First-principles data

According to HSE06+D3(BJ), HfSn2S5Se [P3m1] has a computed smallest direct gap of 2.292 eV and a hole mass (harmonic mean over directions) of 0.319 m_e. According to HSE06, Cd₄SSe₂Te [No. 160] (+2% (10-10) biaxial strain, out-of-plane dimension fixed) has a computed smallest direct gap of 0.666 eV, an energy relative to the unstrained cell of 7.865 meV/atom and a mean in-plane stress, positive in tension of 2.044 GPa. According to HSE06, Ba₃Mg₃SbAs₂H₃ [No. 146] has a computed smallest direct gap of 2.836 eV. At the DSH level, MgTi₂O₅ [No. 59] shows a computed smallest direct gap of 6.569 eV. Experimentally, MgTi2O5 (Cmcm) has a band gap of 3.6 eV (298 K). At the PBEsol level, Be₂ZnCdSe₄ [No. 6] shows a computed smallest direct gap of 1.774 eV. At the PBEsol level, Pb₄STe₃ [No. 12] (+1.5% [010] uniaxial strain, lateral dimensions fixed) shows a computed smallest direct gap of 0.584 eV. At the HSE06 level, CsScSe₂ [No. 160] shows a computed smallest direct gap of 2.797 eV. At the PBEsol+D3(BJ) level, Si₃H₁₂GaN [No. 160] shows a computed smallest direct gap of 4.228 eV. At the evGW0@r2SCAN level, Na₄KI₅ [No. 71] shows a computed smallest direct gap of 6.153 eV. According to TASK, ZnWO4 [P2/c] has a computed smallest direct gap of 3.865 eV. At the PBE0-1/3+SOC level, MgZn₄Te₅ [No. 119] shows a computed smallest direct gap of 3.183 eV. According to HSE06, K3Cd2Cl7 [I4/mmm] (on the lattice of Rb3Cd2Cl7) has a computed smallest direct gap of 4.270 eV. At the vdW-DF3-opt2 level, Cd₂ZnSe₃ [No. 156] (at the lattice parameters of Cd₂ZnS₃) shows a computed smallest direct gap of 0.700 eV. In experiments on unstrained Cd2ZnSe3 (alloy, P63mc), the band gap is 1.99 eV (295 K, photoluminescence). According to GLLB-SC, CaGa₂Se₂Te₂ [No. 66] has a computed smallest direct gap of 1.964 eV. According to HSE06, CsYS₂ [No. 194] has a computed smallest direct gap of 3.820 eV. At the HSE06 level, Mg₃Hf₂TiIr₃Ga₃ [No. 44] shows a computed smallest direct gap of 1.711 eV. According to r2SCAN+rVV10, MgCd2Hg2Te5 [Imm2] has a computed smallest direct gap of 0.667 eV. According to HSE06+D3, ZnI₂ [No. 164] (at the lattice parameters of ZnAt₂) has a computed smallest direct gap of 3.346 eV. When unstrained ZnI2 (I41/acd) is measured, the band gap is 4.75 eV. At the HSE06 level, hexagonal GeSb₄Te₇ [No. 164] (+1.5% [11-20] uniaxial strain, lateral dimensions fixed) shows a computed smallest direct gap of 0.537 eV. At the HSE06 level, NaSnH [P21/m] shows a computed smallest direct gap of 0.351 eV. According to rMGGAC, GaS [No. 58] (remark: doubtful: the run may have ended in a false, metastable or unconverged electronic or spin state) has a computed smallest direct gap of 2.760 eV. In experiments on GaS (phase not stated), the smallest direct gap is 3.05 eV (single crystal, 77 K). At the DD-r2SCANH level, In₂GaAlP₄ [No. 156] (at p = 6 GPa) shows a computed smallest direct gap of 1.920 eV. At the PBE0 level, Al₂SiS [No. 122] (+2% [100] uniaxial strain, lateral dimensions fixed) shows a computed smallest direct gap of 2.783 eV. At the HSE06 level, HgZn₂S₃ [No. 186] shows a computed smallest direct gap of 1.783 eV and a hole mass (harmonic mean over directions) of 0.465 m_e. At the r2SCAN0 level, Hg2OS [Cm] shows a computed smallest direct gap of 1.000 eV. According to LAK, KMg4Sb3 [R-3m] (+3% biaxial strain in the (0001) plane, other dimensions held) has a computed smallest direct gap of 1.050 eV. According to HSE06+D3(BJ), AuSbS₃ [No. 36] has a computed smallest direct gap of 1.372 eV and a hole mass (harmonic mean over directions) of 0.950 m_e. At the SCAN level, TiSn₃S₆Se₂ [No. 166] shows a computed smallest direct gap of 0.727 eV. According to r2SCAN, Pb₄S₃Se [No. 160] (remark: doubtful: the cells may differ in a second way, such as a distortion that only some of them made, so their differences needn't come from the stated change) has a computed smallest direct gap of 2.147 eV. According to HSE06, Cs₂AgIrCl₆ [No. 164] has a computed smallest direct gap of 3.451 eV. At the r2SCAN level, La₂Sc₂InN₅ [No. 160] (at the lattice parameters of Y₂Sc₂InN₅) shows a computed smallest direct gap of 0.598 eV. At the LDA level, S [No. 20] ((001) plane strained biaxially by -0.75%) shows a computed smallest direct gap of 1.923 eV.